Computed values

formula & symmetry & functional & volume [Å^3/atom] & experimental value \\
\hline
Li$_4$NH & I4$_1$/a & WC & 9.8 & volume 9.79 Å³/atom (293 K, diffraction) \\